Simulation summary

At the PBE level, CrNbF<sub>6</sub> (#139) (+3% biaxial strain parallel to (001)) shows a magnetization M of 0.38 μB per atom. According to PBEsol, TiW<sub>3</sub>Al<sub>2</sub>C<sub>2</sub> (#156) has an a-axis lattice constant of 2.989 Å, a unit cell dimension c of 13.55 Å, a ρ<sub>calc</sub> of 10.72 g/cm³ and an average nearest-neighbor distance of 2.268 Å. According to HSE06@PBE, ordered W<sub>0.5</sub>Mo<sub>0.5</sub>S<sub>1.5</sub>Se<sub>0.5</sub> (#156) has a calculated direct gap E<sub>g</sub>,dir of 1.649 eV. At the MACE-MPA-0+D3(BJ) (machine-learned potential) level, ordered CdSe<sub>0.5</sub>Te<sub>0.5</sub> (#156) shows a ΔH<sub>f</sub> of -0.45 eV per atom. According to PBEsol, LaBi<sub>2</sub>FeO<sub>6</sub> (#146) (under 10 GPa pressure) has a magnetization M of 0.50 μB per atom. Experiment gives GeZrO4 (I41/a) a highest zone-centre phonon of 802 cm⁻¹ (powder, Raman spectroscopy). At the SevenNet-l3i5 (machine-learned potential) level, GeZrO<sub>4</sub> (#65) (remark: without LO-TO splitting) shows an ω<sub>max</sub>(Γ) of 740 1/cm. In the lab, CaCrO3 (Pnma) shows an ordered moment of 1.2 μB (perovskite, for Cr, quoted experimental value). At the PBE+U level, perovskite CaCrO<sub>3</sub> shows a max. atomic spin moment m<sub>s</sub> of 2.140 μ_B. As measured, InP (F-43m) has a volume of 25.27 Å³/atom (diffraction). At the r2SCAN level, InP (#140) shows a mean atomic volume of 21.0 Å3/atom. According to r2SCAN, SnGe2Si3N8 (C2) (remark: doubtful) has a direction-averaged hole mass m<sub>h</sub> (harmonic mean) of 1.399 mₑ. According to r2SCAN, Al<sub>2</sub>ZrO<sub>5</sub> (#63) ([100], [001] shear strain component = +1.12%) has a direction-averaged hole mass m<sub>h</sub> (harmonic mean) of 1.181 mₑ, a strain energy of 0.497 meV/atom and a shearing stress (τ) of 1.224 GPa. At the r2SCAN level, ordered Hf<sub>0.25</sub>Zr<sub>0.75</sub>Se<sub>2</sub> (#166) ([0001], [1-100] shear strain component = +3.6%) shows an electronic density of states near the Fermi level (within about 0.4 eV) of 0.311 states/eV per atom, a strain energy of 2.985 meV/atom and a shearing stress (τ) of 1.182 GPa. Measurements on unstrained BiSbO4 (C2/c) find a highest zone-centre phonon of 783 cm⁻¹ (powder, Raman). According to PBE, BiSbO<sub>4</sub> (#65) (under uniaxial strain of +1.6% in the [010] direction) (remark: without LO-TO splitting) has an ω<sub>max</sub>(Γ) of 662 1/cm. At the PET-OMat-S (machine-learned potential) level, alpha-NaFeO2-type SrHfN<sub>2</sub> (remark: without LO-TO splitting) shows an ω<sub>max</sub>(Γ) of 589 1/cm. At the r2SCAN level, LaYPt<sub>4</sub>Si<sub>4</sub> (#65) (ε = +1% along [100], all other strain components zero) shows an electronic density of states near the Fermi level (within about 0.2 eV) of 0.335 states/eV per atom, a strain energy of 0.860 meV/atom and a longitudinal stress in uniaxial tension (+) or compression (−) of 1.736 GPa. At the GW (G0W0 from PBE) level, WSeTe (#186) shows a calculated direct gap E<sub>g</sub>,dir of 1.642 eV. At the PBE level, ordered Sc<sub>0.25</sub>Ga<sub>0.25</sub>Al<sub>0.5</sub>N (#8) (+1.6% biaxial strain parallel to (010)) shows a lowest Γ-point phonon frequency excluding acoustic modes (imaginary reported as negative) of 169.5 1/cm, a one-third of the trace of the high-frequency dielectric tensor of 5.630 and a n<sub>∞</sub> (orientational average) of 2.373.